First-principles data

cubic Rb2SnBr6 was studied in PBE+D3(BJ), where its computed E_g^dir equals 1.214 eV.
A neutral arsenic vacancy (V_As) (site 2 of 5) in In6PAs5 in P1 (24-atom cell, from the pure elements) was studied in PET-OMat-S (machine-learned potential), where its defect formation energy equals 2.14 eV.
A neutral Cr-on-La antisite in LaCr2BO6 in R32 (40-atom cell) was studied in WC, where its net μ_spin per cell equals 3 μB and its maximum spin magnetic moment on a single atom equals 2.115 μB.
Within HSE06@PBE, a two-dimensional (2D) nanosheet of SnGeSb4Te8 in P2/m (1 layer) is found to have a computed band-gap energy of 0.87 eV.
ordered Al1.5In4.5S7 in Pm was studied in r²SCAN, where its electronic density of states near the Fermi level (within about 0.4 eV) equals 0.155 states/eV per atom.
Within PET-OMat-S (machine-learned potential), CaY2TeSe3 in Pm is found to have a polycrystalline transverse sound velocity of 2.330 km s⁻¹ and a θ_D from the mean sound velocity of 246.2 K.
TiSiO4 in Cmmm was studied in MACE-MPA-0+D3(BJ) (machine-learned potential) (remark: without LO-TO splitting), where its highest phonon wavenumber at q = 0 (without LO–TO splitting) equals 853 1/cm.
Within optB86b-vdW, an antimony atom occupying a tellurium lattice site (Sb_Te) (next to 3 Ti) in HfTiSe2Te2 in P3m1 (1 in 8) is found to have an electronic density of states near the Fermi level (within about 0.4 eV) of 0.398 states/eV per atom.
The (11-20) surface of WAlN2 in P3m1 (4.5 Å film) was studied in AM05 (remark: doubtful: it includes the strain energy of another functional's geometry), where its surface formation energy equals 1.79 J m-2.
PtNiAl2 (100) in P21 (14.2 Å film) was studied in GGA-PBEsol, where its electronic density of states near the Fermi level (within about 0.2 eV) equals 0.273 states/eV per atom.
3R graphite (C) was studied in rev-vdW-DF2, where its lattice parameter along the a axis equals 2.466 angstrom and its c equals 9.975 angstrom. In experiments on it, a = 2.46, c = 10.03 Å (graphite 3R).
CoNiSi4 (001) in C2/m (19.3 Å film) was studied in LDA, where its work function Φ equals 5.17 eV.
Within GGA-PBEsol, MnFe2 in Fmmm is found to have a V/N of 10.7 Å³/atom.
ordered Zr0.5Ti0.5Si (100) in Pmn21 (7.4 Å film) was studied in rev-vdW-DF2, where its work function Φ equals 3.97 eV.
Within GGA-PBE, Sc2Nb2BC in Cm is found to have an electronic density of states near the Fermi level (within about 0.4 eV) of 0.641 states/eV per atom.
A neutral N vacancy (site 3 of 4) in In3GaN4 in P3m1 (32-atom cell) was studied in LAK, where its computed widest gap in the density of states around E_F equals 1.140 eV and its computed electronic gap between occupied and empty levels equals 0.000 eV.
Within r²SCAN+D3(BJ), TiSnS2Se2 in P3m1 is found to have a computed widest gap in the density of states around E_F of 0.405 eV and a computed electronic gap between occupied and empty levels of 0.405 eV.
LaSO (110) in Cmce (8.2 Å film) was studied in GGA-PBE, where its surface formation energy equals 0.82 J m-2.
SnGe3Si8 in Cm was studied in GFN1-xTB (tight binding), where its θ_D from the mean sound velocity equals 380.5 K.
Within MACE-MPA-0 (machine-learned potential), Sc2AlN3 in I4/mmm is found to have a V/N of 10.7 Å³/atom.
Within r²SCAN, CoCuSi2 in Pmc21 is found to have an electronic density of states near the Fermi level (within about 0.2 eV) of 0.274 states/eV per atom.
The (110) surface of MgLiBi in F-43m (7.0 Å film) was studied in GGA-PBE (remark: doubtful: the cells may differ in a second way, such as a distortion that only some of them made, so their differences needn't come from the stated change), where its valence band maximum below the vacuum level equals 3.53 eV.
Within r²SCAN, reidite (ZrSiO4) in I41/a is found to have a V/N of 9.9 Å³/atom. As measured, it has a volume of 9.81 Å³/atom (diffraction).
Within GGA-PBE, the (001) surface of rock-salt PbTe in Fm-3m (9.6 Å film) (remark: doubtful: it includes the strain energy of another functional's geometry) is found to have a surface formation energy of 0.19 J m-2.